{"compound": "AuZn2", "space_group": "Cmcm, #63", "method": "r2SCAN, from the Fermi surface", "average Drude plasma frequency [eV]": 8.33}
{"compound": "MgAuGa4", "space_group": "I4/mcm, #140", "method": "GGA-PBEsol", "density ρ [g/cm3]": 7.60, "DOS(E_F) [per eV per atom]": 0.32}
{"compound": "Cs2Y2W3O13", "space_group": "C2/c, #15", "method": "r²SCAN", "static ε_r": 7}
{"compound": "scheelite-type LuVO4", "space_group": "I41/a, #88", "system": "temperature: 300", "expt.": "LuVO4 (I41/amd): thermal conductivity 8 W/(m K) (single crystal, along c, undoped, approximate literature average)", "method": "Boltzmann equation in PET-MAD, on a structure that the potential relaxed and DFT didn't", "Tr(κ_L)/3 at 300 K (BTE, ML interatomic potential) [W/(m·K)]": 5.48, "largest eigenvalue of the κ_l tensor at 300 K (MLIP + BTE) [W/(m·K)]": 6.11, "lattice contribution to the thermal conductivity at 300 K, minimized over direction (Boltzmann equation, ML interatomic potential) [W/(m·K)]": 4.23, "anisotropy factor κ_lat(max)/κ_lat(min) at T = 300 K from the BTE with MLIP force constants": 1.44, "directionally averaged lattice thermal conductivity κ_L of the isotopically pure crystal at 300 K from the phonon BTE with an ML potential [W/(m·K)]": 5.48, "MLIP-BTE average phonon linewidth normalized by frequency at 300 K [%]": 2.1}
{"compound": "ScSn3SbTe3", "space_group": "Pm-3m, #221", "method": "r2SCAN+rVV10", "average volume per atom [Å³ per atom]": 30}
{"compound": "chalcopyrite CdSiAs2", "space_group": "I-42d", "expt.": "band gap 1.6 eV", "method": "HSE", "calculated energy gap [eV]": 1.4}
{"compound": "NaAl5Ti2O12", "space_group": "Pbam, #55", "expt.": "volume 10.28 Å³/atom (diffraction)", "method": "r²SCAN", "average volume per atom [Å³ per atom]": 10}
{"compound": "HeBiCl3", "space_group": "R3c, #161", "method": "r2SCAN+rVV10", "density ρ [g/cm3]": 4.18, "cohesive energy of the solid [eV/atom]": 2.21}
{"compound": "Li4SrSb2", "space_group": "R-3m, #166", "method": "r2SCAN+rVV10", "average volume per atom [Å³ per atom]": 23}
{"compound": "LaInO2", "space_group": "R-3m, #166", "method": "r²SCAN", "magnetic moment [μ_B/atom]": 0.0}
{"compound": "GeBrCl", "space_group": "Pnma", "method": "r2SCAN, of the electrons alone, at long wavelengths", "linear birefringence": 0.280, "refractive index n": 2.156}
{"compound": "Na5AuSb2", "space_group": "R-3m, #166", "method": "G0W0 with spin-orbit coupling", "calculated energy gap [eV]": 0.9}
{"compound": "Ce2SbON", "space_group": "Cccm", "system": "temperature: 300", "method": "Boltzmann equation in PET-OMat, on a structure that the potential relaxed and DFT didn't", "κ_C/(κ_P + κ_C) at 300 K (phonon BTE, ML potential) [%]": 3, "relative weight of the four-phonon channel in the scattering of phonons that carry heat, from MLIP-based Boltzmann transport at 300 K [%]": 11, "phonon MFP at 50% of cumulative κ_L at 300 K from the Boltzmann transport equation with an MLIP [nm]": 17.1}
{"compound": "KLiHgS2", "space_group": "P3m1", "method": "G0W0 with spin-orbit coupling", "calculated energy gap [eV]": 2.1}
{"compound": "Cd2(BF4)As", "space_group": "P212121, #19", "method": "r2SCAN+rVV10 with independent particles and HSE06's gap, at long wavelengths", "static birefringence Δn (IPA)": 0.136, "zero-frequency IPA refractive index n(0)": 2.01}
{"compound": "Rb4BaSrAg2", "space_group": "R3m", "method": "GGA-PBEsol", "ω_log [meV]": 5.2, "λ⟨ω²⟩ [meV²]": 8}
{"compound": "Heusler Rh2ZrSn", "space_group": "Fm-3m, #225", "method": "GGA-PBE", "magnetic moment [μ_B/atom]": 0.0}
{"compound": "Na3Li4Zn3Cl13", "space_group": "P63", "method": "GGA-PBEsol", "remark": "without LO-TO splitting", "highest Γ-point phonon frequency [1/cm]": 424}
{"compound": "AuGa8", "space_group": "I4/mmm, #139", "system": "wavelength: 633, thickness: 10", "method": "PBEsol, from the optical spectrum", "intraband plasma frequency [eV]": 9.17}
{"compound": "NaZr2Se3", "space_group": "P-6m2, #187", "method": "PBEsol with the coupling to phonons", "electronic heat capacity coefficient γ_el [mJ/(mol K²)]": 16.62}
{"compound": "Sc2RuPt", "space_group": "Fm-3m, #225", "method": "GGA-PBEsol", "intrinsic resistivity at 300 K [uOhm cm]": 4}
{"compound": "Sr4As2O", "space_group": "I4/mmm, #139", "method": "r²SCAN", "remark": "without LO-TO splitting", "highest Γ-point phonon frequency [1/cm]": 357}
{"compound": "CsRbS", "space_group": "Pnma, #62", "method": "HSE", "calculated energy gap [eV]": 3.3}
{"compound": "Na2Nb4O11", "space_group": "Cmm2, #35", "expt.": "Na2Nb4O11 (C2/c): band gap 3.6 eV (powder)", "method": "r²SCAN", "calculated energy gap [eV]": 2.3}
{"compound": "MgInN", "space_group": "P4/nmm, #129", "system": "compare: unasked", "method": "BEEF-vdW", "DFT formation energy E_form (BEEF-vdW) [eV/atom]": -0.340, "σ(ΔE_f) over the BEEF-vdW ensemble [eV/atom]": 0.208}
{"compound": "ordered Mg0.5Zn0.5As2", "space_group": "F222, #22", "method": "r²SCAN", "electron effective mass m* [m_0]": 0.21}
{"compound": "Sr3CaSb2O", "space_group": "Immm, #71", "method": "r²SCAN", "ion-clamped dielectric constant": 7.28, "lowest optical phonon frequency ω_opt(Γ) [1/cm]": 63, "highest zone-centre phonon wavenumber with the longitudinal-optical (LO) correction [1/cm]": 383, "mean wavenumber of the polar vibrational modes [1/cm]": 80}
{"compound": "2H-WSeS", "method": "rev-vdW-DF2", "magnetic moment [μ_B/atom]": 0.0}
{"compound": "CaPtH6", "space_group": "F-43m, #216", "system": "element: H", "method": "PBEsol, harmonic", "minimum PBEsol ω_opt at Γ (< 0 if imaginary) [1/cm]": 167, "highest Γ-point phonon frequency without LO-TO splitting (PBEsol) [1/cm]": 2110, "lowest phonon frequency at cell-doubling q-points (PBEsol, negative if imaginary) [1/cm]": 42, "largest imaginary phonon frequency from PBEsol (shown as negative, 0 if none) [1/cm]": 0, "upper edge of the PBEsol phonon spectrum [1/cm]": 2113, "centroid of the PBEsol phonon density of states [1/cm]": 881}
{"compound": "ZnTe", "expt.": "electronic permittivity 7.28 (sphalerite)", "method": "r²SCAN", "ion-clamped dielectric constant": 7.83}
{"compound": "Li5OBr3", "space_group": "P4/mmm, #123", "method": "r²SCAN", "density ρ [g/cm3]": 3.30, "energy above the convex hull of competing phases [meV/atom]": 13, "cohesive energy of the solid [eV/atom]": 3.45}
{"compound": "HgNbO3", "space_group": "C2/m, #12", "method": "r2SCAN+D4", "density ρ [g/cm3]": 6.57, "energy above the convex hull of competing phases [meV/atom]": 51}